{"compound": "Br2NbTe2", "space_group": "No. 2", "system": "+3% biaxial strain in the (001) plane", "method": "TASK", "calculated band gap [eV]": 0.84}
{"compound": "C4O6", "space_group": "P21/c", "system": "at 2 GPa", "method": "HISS", "calculated band gap [eV]": 5.95}
{"compound": "NaH3N3C3O3Cl", "space_group": "R3m", "system": "-1.5% biaxial strain in the (0001) plane", "method": "GW (G0W0 from HSE06)", "calculated band gap [eV]": 8.92}
{"compound": "Al3Cu2PtRh2", "space_group": "No. 35", "method": "HSE12s", "calculated band gap [eV]": 0.00}
{"compound": "Al2GaIn3N6", "space_group": "No. 156", "system": "+2.4% biaxial strain in the (0001) plane", "method": "DD-r²SCANH", "calculated band gap [eV]": 2.00}
{"compound": "YZrLi2", "space_group": "Fm-3m", "system": "on the lattice of YZrZn2", "method": "TM", "calculated band gap [eV]": 0.00}
{"compound": "K2MnI5Br", "space_group": "I4mm", "system": "on the lattice of Rb2MnI5Br", "method": "DFT-LDA", "calculated band gap [eV]": 0.00}
{"compound": "AgAuTi4Zr6", "space_group": "No. 139", "method": "r2SCAN meta-GGA", "calculated band gap [eV]": 0.00}
{"compound": "AgBeO4V", "space_group": "No. 82", "method": "DD-RSH-CAM", "calculated band gap [eV]": 5.19}
{"compound": "PtSSnTe3", "space_group": "No. 156", "system": "+1% uniaxial strain along [11-20]", "method": "LDA (VWN)", "calculated band gap [eV]": 0.00}
{"compound": "BrCl2Na", "space_group": "No. 194", "method": "HSE06 hybrid DFT", "calculated band gap [eV]": 3.19}
{"compound": "LaNbO4", "space_group": "I41/a", "measured": "LaNbO4 (monoclinic fergusonite, C2/c): band gap = 4.35 eV (powder, UV-vis diffuse reflectance)", "method": "HSE06 hybrid DFT", "calculated band gap [eV]": 5.77}